r²SCAN run on HfTiOs2 (No. 123) finished: V/N = 15.9 A^3/atom
r2SCAN+rVV10 run on cadmium phosphorus triselenide (Cd2P2Se6) (No. 148) finished: V/N = 24.8 A^3/atom
r2SCAN+rVV10 run on YIrSn (No. 189) finished: V/N = 20.8 A^3/atom
HSE06 run on Sr2Hg2PbBi (P3m1) finished: V/N = 32.5 A^3/atom
r²SCAN run on Ca5Ga6As2 (No. 166) finished: V/N = 22.6 A^3/atom
BEEF-vdW run on LuAuSn (No. 216) finished: V/N = 25.2 A^3/atom; vs experiment: volume 23.58 Å³/atom (diffraction)
r²SCAN run on K2Pb2Te3 (R3) finished: V/N = 38.8 A^3/atom
r²SCAN run on CaMg4Rh6Sb6 (No. 229) finished: V/N = 20.0 A^3/atom
r2SCAN+rVV10 run on PrPt4B (P6/mmm) finished: V/N = 16.4 A^3/atom
r2SCAN+rVV10 run on magnesium phosphide (Mg3P2) (No. 164) finished: V/N = 19.3 A^3/atom; vs experiment: Mg3P2 (Pn-3m): volume 20.75 Å³/atom (diffraction)
r²SCAN run on Lu2Mg2Ru (No. 139) finished: V/N = 22.5 A^3/atom
r²SCAN run on TbInTa2O8 (P2) finished: V/N = 12.4 A^3/atom
r2SCAN+rVV10 run on RbZn2Bi2 (P4/nmm) finished: V/N = 28.2 A^3/atom
r²SCAN run on Hf2AuBe2 (No. 127) finished: V/N = 15.1 A^3/atom
r²SCAN run on CaMgP2 (No. 166) finished: V/N = 20.6 A^3/atom
r²SCAN run on palladium sulfide (PdS) (No. 131) finished: V/N = 18.9 A^3/atom; vs experiment: PdS (P42/m): volume 17.07 Å³/atom (diffraction)
r²SCAN run on C49 titanium digermanide finished: V/N = 16.1 A^3/atom; vs experiment: TiGe2 (Fddd): volume 15.97 Å³/atom (diffraction)
r2SCAN+rVV10 run on Zn2I3Cl (P2221) finished: V/N = 33.5 A^3/atom
LDA run on MgRhSb (No. 216) finished: V/N = 19.1 A^3/atom
r²SCAN run on Li2RhCu (Pmmm) finished: V/N = 12.5 A^3/atom
r²SCAN run on TlLuSe2 (No. 166) finished: V/N = 28.0 A^3/atom
r2SCAN+rVV10 run on Rb2Li12S7 (No. 174) finished: V/N = 16.6 A^3/atom
r²SCAN run on BaNi2Si2 (I4/mmm) finished: V/N = 19.5 A^3/atom; vs experiment: BaNi2Si2 (Cmcm): volume 19.70 Å³/atom (diffraction)
r²SCAN run on Th3P2N2 (R-3m) finished: V/N = 21.6 A^3/atom